Calculated properties

Crystal; Symmetry; Case; Theory; Result; expt.
HgCd3O4; Pmn21; -; r2SCAN meta-GGA; bulk modulus 94 GPa; -
KMgBi; P63/mmc; -; HSE06 hybrid DFT; computed band gap 0.67 eV; KMgBi (P4/nmm): band gap = 0.02 eV (single crystal, 5.2 K, scanning tunnelling spectroscopy)
ZrTeO4; P21/c; -; r2SCAN meta-GGA; computed band gap 3.33 eV; -
LaAlSi2 (01-12); P-3m1; -; r2SCAN meta-GGA; surface energy 0.78 J/m²; -
YbSc4O6; Cmcm; -; DFT (PBEsol); "density 5.98 g/cm³; energy above competing phases 17 meV/atom; states at Fermi level 0.35 per eV per atom"; -
CaPdIn2; Cmcm; -; r2SCAN meta-GGA; "shear modulus 29 GPa; Young's modulus 76 GPa"; -
zinc-blende MnSe; F-43m; -; HSE06 hybrid DFT; "computed least direct gap 3.30 eV; density 4.31 g/cm³; energy above competing phases -278 meV/atom"; "MnSe (F-43m): band gap = 3.4 eV (film); MnSe (Fm-3m): density = 5.45 g/cm³"
HgS5; P-4b2; -; r2SCAN+rVV10; volume 29.2 Å³ per atom; -
Li2Mg2Hf3B10; P3m1; -; r2SCAN meta-GGA; magnetic moment 0.00 μB per atom; -
W4Mo; I4/mmm; (110) surface; r2SCAN meta-GGA; work function 4.81 eV; -
Co2ZrIn; Fm-3m; -; r2SCAN meta-GGA; volume 15.6 Å³ per atom; -
CuGaSiTe4; I-4; -; HSE06 hybrid DFT; computed band gap 1.82 eV; -